{"formula": "Th2InSb", "sg": "Fm-3m", "case": "(111) surface", "xc": "r2SCAN+rVV10", "vacuum work function [eV]": 3.82}
{"formula": "MgTiPt2", "sg": "I4/mmm", "case": "(112) surface", "xc": "r2SCAN meta-GGA", "vacuum work function [eV]": 4.22}
{"formula": "Mo3NiPt2", "sg": "Cmmm", "case": "(131) surface", "xc": "r2SCAN meta-GGA", "vacuum work function [eV]": 5.01}
{"formula": "LaScHf2N4", "sg": "R-3m", "case": "(01-15) surface", "xc": "r2SCAN meta-GGA", "vacuum work function [eV]": 2.37}
{"formula": "YWC2", "sg": "Pnma", "case": "(101) surface", "xc": "r2SCAN meta-GGA", "vacuum work function [eV]": 2.70}
{"formula": "Ni5Zn6Ga2", "sg": "I-43m", "case": "(110) surface, no spin", "xc": "r2SCAN meta-GGA", "vacuum work function [eV]": 4.79}
{"formula": "LaCu3O4", "sg": "Pm-3n", "case": "(211) surface", "xc": "r2SCAN meta-GGA", "vacuum work function [eV]": 4.62}
{"formula": "ZrIr2Pt", "sg": "P4/mmm", "case": "(221) surface", "xc": "r2SCAN meta-GGA", "vacuum work function [eV]": 4.49}
{"formula": "TaNiB", "sg": "Cmcm", "case": "(170) surface, spin-unpolarized", "xc": "r2SCAN meta-GGA", "vacuum work function [eV]": 4.68}
{"formula": "Y3InN", "sg": "Pm-3m", "case": "(110) surface", "xc": "r2SCAN meta-GGA", "vacuum work function [eV]": 2.71}
{"formula": "Ba4ZnO", "sg": "P4/nmm", "case": "(110) surface", "xc": "r2SCAN meta-GGA", "vacuum work function [eV]": 2.43}
{"formula": "Sc2ZrGe3", "sg": "Pnma", "case": "(010) surface", "xc": "r2SCAN meta-GGA", "vacuum work function [eV]": 3.59}
{"formula": "EuHg7Zn8Se8S8", "sg": "R3m", "case": "(11-20) surface", "xc": "r2SCAN meta-GGA", "vacuum work function [eV]": 4.31}
{"formula": "YThSi2", "sg": "Cmcm", "case": "(112) surface", "xc": "r2SCAN meta-GGA", "vacuum work function [eV]": 3.30}
{"formula": "TiTaCo", "sg": "I4mm", "case": "(110) surface", "xc": "DFT (PBEsol)", "vacuum work function [eV]": 4.25}
{"formula": "Nb9Mo2C9", "sg": "P-1", "case": "(1-13) surface", "xc": "r2SCAN meta-GGA", "vacuum work function [eV]": 3.71}
{"formula": "LaPtAuSn2", "sg": "P21/m", "case": "(001) surface", "xc": "r2SCAN meta-GGA", "vacuum work function [eV]": 4.40}
{"formula": "TiFeOs2Al2", "sg": "Cmmm", "case": "(100) surface", "xc": "r2SCAN meta-GGA", "vacuum work function [eV]": 4.76}
{"formula": "BaFe2As2", "sg": "I4/mmm", "case": "(103) surface", "xc": "r2SCAN meta-GGA", "vacuum work function [eV]": 3.55, "measured": "BaFe2As2 (122-type iron arsenide, I4/mmm): work function = 1.8 eV ((001) face, photoemission spectroscopy)"}
{"formula": "Fe2Ga", "sg": "I4/mmm", "case": "(211) surface", "xc": "r2SCAN meta-GGA", "vacuum work function [eV]": 4.21}
{"formula": "Hf3Ta2Si3B", "sg": "P6_3/mcm", "case": "(10-10) surface", "xc": "r2SCAN meta-GGA", "vacuum work function [eV]": 4.75}
{"formula": "La3CBi", "sg": "Cmmm", "case": "(021) surface", "xc": "r2SCAN meta-GGA", "vacuum work function [eV]": 2.70}
{"formula": "YRh5", "sg": "P6/mmm", "case": "(30-31) surface", "xc": "r2SCAN meta-GGA", "vacuum work function [eV]": 4.30}
{"formula": "MgMo6Se8", "sg": "P-1", "case": "(010) surface", "xc": "r2SCAN meta-GGA", "vacuum work function [eV]": 5.18}
{"formula": "La2BC", "sg": "C2/m", "case": "(401) surface", "xc": "r2SCAN meta-GGA", "vacuum work function [eV]": 2.71}
{"formula": "Ta2C", "sg": "Cmce", "case": "(001) surface", "xc": "r2SCAN meta-GGA", "vacuum work function [eV]": 4.95}
{"formula": "ScNi4As2", "sg": "P4_2/mnm", "case": "(211) surface, spin-unpolarized", "xc": "r2SCAN meta-GGA", "vacuum work function [eV]": 4.51}
{"formula": "Tb5ZrN6", "sg": "C2/m", "case": "(10-1) surface", "xc": "r2SCAN meta-GGA", "vacuum work function [eV]": 2.00}
{"formula": "LaCuSb2", "sg": "P4/nmm", "case": "(103) surface", "xc": "r2SCAN meta-GGA", "vacuum work function [eV]": 3.93}
{"formula": "Pt3Ga2GeSi3", "sg": "Pmmn", "case": "(101) surface", "xc": "r2SCAN meta-GGA", "vacuum work function [eV]": 4.80}
{"formula": "CrTi2N3", "sg": "Immm", "case": "(001) surface", "xc": "r2SCAN meta-GGA", "vacuum work function [eV]": 3.24}
{"formula": "Sr2Gd5As5O2", "sg": "I4/mmm", "case": "(001) surface", "xc": "r2SCAN meta-GGA", "vacuum work function [eV]": 2.02}